{"compound": "CuSn2As3", "space_group": "Cc", "method": "GGA-PBEsol", "heat of formation [eV/atom]": -0.04}
{"compound": "Ni6AuAg3In2", "space_group": "P3m1, no. 156", "method": "HSE", "heat of formation [eV/atom]": 0.16}
{"compound": "Mg2SiGeO6", "space_group": "C2/m, no. 12", "method": "HSE", "heat of formation [eV/atom]": -2.41}
{"compound": "Sr2Ni3", "space_group": "Cmce, no. 64", "method": "rev-vdW-DF2", "remark": "doubtful: it includes the strain energy of another functional's geometry", "heat of formation [eV/atom]": -0.08}
{"compound": "Ga3BP4", "space_group": "Pmm2", "method": "HSE", "heat of formation [eV/atom]": -0.37}
{"compound": "proustite Ag3AsS3", "method": "GGA-PBEsol", "heat of formation [eV/atom]": -0.09, "experiment": "formation enthalpy = -111.3 kJ/mol (powder, 298 K, high-temperature reaction calorimetry)"}
{"compound": "Fe5Ni4Ir2Ga", "space_group": "P1", "method": "r²SCAN", "remark": "doubtful", "heat of formation [eV/atom]": -0.16}
{"compound": "Ru2NiCuAl4", "space_group": "I4mm", "method": "SevenNet-0 (machine-learned potential)", "heat of formation [eV/atom]": -0.65}
{"compound": "In12Se3S", "space_group": "R-3m, no. 166", "method": "r²SCAN+rVV10", "remark": "doubtful: it includes the strain energy of another functional's geometry", "heat of formation [eV/atom]": -0.28}
{"compound": "FeCoPt3Ni4", "space_group": "Cm, no. 8", "method": "HSE", "heat of formation [eV/atom]": -0.37}
{"compound": "Hf2ZrTaSe8", "space_group": "Pm, no. 6", "method": "HSE06+D3(BJ)", "remark": "doubtful: it includes the strain energy of another functional's geometry", "heat of formation [eV/atom]": -1.35}
{"compound": "Ac4Ag4O4SeS3", "space_group": "I4mm", "method": "GGA-PBEsol", "heat of formation [eV/atom]": -2.05}
{"compound": "FeCo4Pd3B8", "space_group": "P1, no. 1", "method": "GGA-PBEsol", "heat of formation [eV/atom]": -0.24}
{"compound": "HfZrAuAg", "space_group": "P4mm, no. 99", "method": "LDA", "remark": "doubtful: it includes the strain energy of another functional's geometry", "heat of formation [eV/atom]": -0.37}
{"compound": "CaPb4Te5", "space_group": "I4/m, no. 87", "method": "GGA-PBEsol", "heat of formation [eV/atom]": -0.62}
{"compound": "NaAg11Sb4O16", "space_group": "P2, no. 3", "method": "HSE", "heat of formation [eV/atom]": -0.73}